Calculated properties

When Mg2Zn2S3Se (P1) (P1 order with 50% unlike pairs) is calculated with DFT-r2SCAN, the formation energy per atom is -1.26 eV atom⁻¹. We ran SCAN on TaVO5 (P2/m) (remark: doubtful: it includes the strain energy of another functional's geometry) and found that its formation energy per atom is -2.72 eV atom⁻¹. When Ta₂Nb₄C₃ (P3̄m1) is calculated with PW91 (remark: doubtful), the DOS near EF (about ±0.2 eV) is 0.337 states/eV per atom. We ran DFT (LDA) on a two-dimensional crystal of SnPtSe₄ (+1.2% in-plane uniaxial strain perpendicular to the shortest lattice vector) and found that its ionisation energy is 5.57 eV. We ran DFT-PBEsol on a two-dimensional crystal of ZrAsBr (biaxial strain ε∥ = +1%) and found that its calculated min. direct gap is 1.856 eV. We ran DFT (LDA) on Ba₂ScTaO₆ (P4/mmm) (remark: doubtful) and found that its hole conductivity effective mass (directional harmonic mean) is 1.648 m_0. We ran DFT-PBEsol on Cu6GaSi (Pmm2) and found that its formation energy per atom is -0.12 eV atom⁻¹. We ran DFT-PBEsol on PbMgSeTe (R3m) and found that its calculated bandgap is 0.43 eV. We ran PBE+U+D3(BJ)-ATM on BaSc2HfO6 (R32) and found that its electron band mass is 0.51 m_0. When GeGa2Se4 (R-3m) is calculated with DFT (LDA), the formation energy per atom is -0.41 eV atom⁻¹. We ran DFT-PBE on RuPtCu2Al8 (C222) (-2.25% biaxial strain in the (001) plane, other dimensions held) and found that its DOS near EF (about ±0.4 eV) is 0.404 states/eV per atom. When Mn₂P₂O₇ (P2₁/c) ((001) biaxial strain, ε = +0.8%) is calculated with DFT-HSE06 (remark: not the ground state), the total magnetic moment per atom is 0.91 μB per atom. We ran r2SCAN+rVV10 on ordered Sn₀.₅Ge₀.₅O₂ (P3̄m1) ((0001) in-plane biaxial strain of +2%, no out-of-plane cell relaxation) and found that its calculated bandgap is 1.48 eV. We ran PBE+D3(BJ) on W₃MoS₄Se₄ (Cm) ((100) in-plane biaxial strain of +1.6%, no out-of-plane cell relaxation) and found that its average nearest-neighbor distance is 2.456 Å, its shortest bond length from S to its first coordination sphere is 2.406 Å and its largest S–ligand distance in the first coordination shell is 2.419 Å. We ran DFT-r2SCAN on Ba₂TiSnO₆ (P4/mmm) ((110) biaxial strain, ε = +1%) and found that its atomic volume is 13.6 Å³ per atom. We ran HSEsol on ScBi2FeO6 (R3) (+1.5% uniaxial strain along [0001]) (remark: not the ground state) and found that its calculated bandgap is 3.43 eV. We ran DFT-PBE on ordered Hf₀.₂Zr₀.₈O₂ (R3̄m) (at p = 9 GPa) and found that its electron band mass is 0.84 m_0. When CdHgSSe (P3m1) (uniaxial strain ∥ [0001]: -0.8%) is calculated with DFT-PBEsol, the lattice parameter along the a axis is 4.248 Å, the unit cell dimension c is 6.856 Å, the theoretical density is 6.570 g/cm³, the average nearest-neighbor distance is 2.560 Å, the shortest bond length from Cd to its first coordination sphere is 2.529 Å and the largest Cd–ligand distance in the first coordination shell is 2.615 Å. We ran CHGNet 0.3.0 (machine-learned potential) on cubic perovskite LaFeO₃ and found that its atomic volume is 12.4 Å³ per atom. In the lab, LaFeO3 (Pnma) shows a volume of 12.10 Å³/atom (50 K, diffraction). We ran DFT-PBE on ZnSiN₂ (P3m1) and found that its Debye temperature from elastic constants is 662.8 K. When TaNbV2O10 (Amm2) is calculated with TPSS (remark: doubtful: it includes the strain energy of another functional's geometry), the formation energy per atom is -2.42 eV atom⁻¹. When orthorhombic BaF2 (Pnma) is calculated with HSE06@PBE, the calculated min. direct gap is 9.353 eV. Experimentally, BaF2 (fluorite, Fm-3m) has a smallest direct gap of 11.0 eV (single crystal, Γ15-Γ1 interband transition, above exciton peak, reflection spectra). When BaSrZr2O6 (P4/mmm) (+2% biaxial strain in the (001) plane) is calculated with DFT-PBEsol, the atomic volume is 14.8 Å³ per atom. When Cu₂GaScO₄ (P3̄m1) is calculated with DFT-PBEsol, the GH is 50.21 GPa, the VRH Young's modulus is 135.8 GPa, the elastic stiffness c11 is 215.6 GPa, the elastic stiffness c12 is 80.59 GPa and the elastic stiffness c13 is 109.0 GPa. We ran PET-OMat-S (machine-learned potential) on Ti₃Mo₃SiGe₂ (P6̄2m) and found that its formation energy per atom is -0.53 eV atom⁻¹. We ran DFT-PBE on DyCr₆In₂Sn₄ (Cmmm) and found that its lattice parameter along the a axis is 5.698 Å, its lattice parameter b is 9.424 Å and its unit cell dimension c is 9.290 Å. We ran DFT-r2SCAN on NiZn (R3̄m) (initial symmetry C2/m) and found that its DOS near EF (about ±0.2 eV) is 0.733 states/eV per atom and its average Fermi velocity is 4.345 10⁵ m/s. When GaAlNAs (P3m1) is calculated with r2SCAN+rVV10, the DOS near EF (about ±0.2 eV) is 0.068 states/eV per atom. When MnP-type PdGe (Pnma) is calculated with DFT-PBEsol, the DOS near EF (about ±0.2 eV) is 0.281 states/eV per atom. When a two-dimensional crystal of GeSSe is calculated with DFT-PBE, the formation energy per atom is -0.17 eV atom⁻¹. We ran DFT-PBEsol on SrPbCrNbO₆ (F4̄3m) and found that its calculated bandgap is 0.61 eV. When BiNbSi₂ (P6₃mc) is calculated with PBE+D3(BJ), the DOS near EF (about ±0.2 eV) is 0.562 states/eV per atom.